Computed values

1. hexagonal Al₃Ir₂Mg₃Rh (space group P6̄2m): PET-OMAD-S (machine-learned potential) elastic constant C44 62.11 GPa, Poisson's ratio (Hill average) 0.307, longitudinal speed of sound in a polycrystal 5.123 km/s, transverse speed of sound in a polycrystal 2.703 km/s, elastic Debye temperature 361.9 K
2. rhombohedral BGa₄P₄Sb (space group R3m), under an applied pressure of 6 GPa: r²SCAN lowest optical phonon at the zone centre (negative if imaginary) 38.03 cm⁻¹
3. Al2SeSTe (space group Cc): SevenNet-l3i5 (machine-learned potential) bulk modulus 25 GPa
4. HfNb3Ru2 (space group P4/mmm): GGA-PBEsol lattice constant a 3.147 Å, lattice constant c 10.14 Å, density 10.90 g/cm³, mean distance to the nearest neighbour 2.761 Å, mean distance from Hf to its 8 nearest neighbours 2.937 Å, mean distance from Nb to its 8 nearest neighbours 2.797 Å
5. monoclinic I₄K₂Sr (space group C2/m): SCAN calculated band gap 4.25 eV
6. tetragonal AuRbS₂ (space group P4/mbm): BEEF-vdW elastic constant C33 98.98 GPa, elastic constant C44 7.77 GPa, Poisson's ratio (Hill average) 0.283, longitudinal speed of sound in a polycrystal 2.756 km/s, transverse speed of sound in a polycrystal 1.516 km/s, elastic Debye temperature 164.7 K
7. A15 IrNb₃: LDA volume 16.5 Å³/atom [observed: volume 16.89 Å³/atom (diffraction)]
8. tetragonal scheelite lutetium niobate: DD-RSH-CAM calculated band gap 6.62 eV
9. trigonal AsGa₂In₂P₃ (space group P3m1): GGA-PBEsol formation energy -0.24 eV/atom
10. Mg3SSe2 (space group Immm), +1% biaxial strain in the (001) plane: PET-OMat-S (machine-learned potential) energy relative to the unstrained cell 1.646 meV/atom, mean in-plane stress, positive in tension 1.304 GPa
11. Hf2ZrSeTe5 (space group P3m1), at 8 GPa: HISS+SOC density of states within about 0.2 eV of the Fermi level 0.190 states/eV per atom
12. trigonal Al₂As₂InSb (space group P3m1): PBEsol+D3 formation energy -0.25 eV/atom